Simulation summary

| compound | space group | case | experiment | method | result |
|---|---|---|---|---|---|
| Zr3Cu4Sn4 | #121 | (0 0 1) surface | - | r2SCAN meta-GGA | E_surf 1.35 J m⁻² |
| Zr2TeO6 | #14 | - | - | r2SCAN meta-GGA | mass per unit volume 5.87 g cm⁻³; signed distance to the hull of all other phases (positive above) 25 meV per atom; cohesive energy per atom 6.24 eV atom⁻¹ |
| Al7Ge2P7 | #160 | - | - | r2SCAN+rVV10 | bulk modulus K 87 GPa |
| Ba2TiO4 | #62 | - | - | r2SCANh | net magnetic moment μ 0.00 Bohr magnetons per atom |
| Cr8Se13 | #2 | - | - | r2SCAN meta-GGA | maximum local moment m_max 3.00 Bohr magnetons; saturation magnetisation μ_0M_s 0.60 T; absolute spin polarisation at the Fermi level 84 %; energy advantage of parallel spin alignment over the best alternative arrangement 7 meV per magnetic atom |
| monoclinic Sm2Ti2O7 | - | - | Sm2Ti2O7 (pyrochlore, Fd-3m): bulk modulus = 185.4 GPa (single crystal, single-crystal high-pressure XRD) | r2SCAN meta-GGA | bulk modulus K 166 GPa |
| HfTaSe4 | #11 | - | - | r2SCAN+rVV10 | mass per unit volume 7.96 g cm⁻³; signed distance to the hull of all other phases (positive above) 34 meV per atom; cohesive energy per atom 5.51 eV atom⁻¹; DOS at EF 0.33 per eV per atom |
| InCrO3 | Pnma | - | - | r2SCAN+U | net magnetic moment μ 0.00 Bohr magnetons per atom |
| ZnMoO4 | I-4 | (100) surface, on: cation | - | r2SCAN+U | E_ads(H2O) on a metal or metalloid ion -0.81 eV; E_ads(NH3) on a metal or metalloid ion -1.21 eV; relative energy of adsorption ΔEad(H2O) − ΔEad(NH3) at a surface metal or metalloid ion 0.40 eV |
| Fe2NiSi3 | #65 | (1 3 1) surface | - | r2SCAN meta-GGA | E_vac − EF 4.76 eV |
| Bi2Ti4O11 | #12 | - | volume = 12.24 Å³/atom (diffraction) | r2SCAN meta-GGA | mean atomic volume 12.2 Å3/atom |
| AlSb | #55 | - | AlSb (F-43m): density = 4.26 g/cm³ (300 K); AlSb (ZnS type, F-43m): cohesive energy = 160 kcal/mol (atomization enthalpy at 298 K, thermochemical cycle) | r2SCAN+rVV10 | mass per unit volume 4.15 g cm⁻³; signed distance to the hull of all other phases (positive above) 48 meV per atom; cohesive energy per atom 3.45 eV atom⁻¹ |
| ReMnIr2 | #123 | - | - | r2SCAN meta-GGA | formation energy -0.34 eV atom⁻¹ |
| Ga3BAs4 | #121 | (1 0 2) surface | - | r2SCAN meta-GGA | valence band maximum below the vacuum level 5.14 eV |
| NaBeN | #129 | - | - | r2SCAN meta-GGA | shear modulus G 52 GPa; E-modulus 117 GPa |
| ErPd3Ge2 | #12 | (2 0 1) surface | - | r2SCAN meta-GGA | E_surf 1.39 J m⁻² |
| Cs5As3O10 | #92 | neutral V_O center, O-rich chemical potentials | - | r2SCAN meta-GGA | energy of formation 1.99 eV |
| NaZr2O2 | #166 | (01-18) surface | - | r2SCAN meta-GGA | E_surf 0.86 J m⁻² |
| V12Re3Tc | #65 | - | - | r2SCAN meta-GGA | bulk modulus K 241 GPa |
| TbGa3 | #194 | (0001) surface | - | r2SCAN meta-GGA | E_vac − EF 3.87 eV |
| Cs3Ta2As4O12Cl | #2 | (0 0 1) surface | - | HSE06, as a correction to r2SCAN | IP (HSE06) 4.91 eV; HSE06 electron affinity 0.44 eV |
| LuAlO3 | #185 | - | - | r2SCAN meta-GGA | net magnetic moment μ 0.00 Bohr magnetons per atom |
| half-Heusler TiPtGe | F-43m | interstitial H | - | the study of a defect (r2SCAN, against HSE06's band edges) | defect formation energy (DFE) with EF at the center of the band gap, under defect-favoring growth conditions 1.89 eV; formation energy of interstitial H⁺ with the Fermi level at the valence band maximum 1.08 eV |
| BaAc2O4 | #166 | (01-15) surface | - | r2SCAN+rVV10 | valence band maximum below the vacuum level 4.17 eV |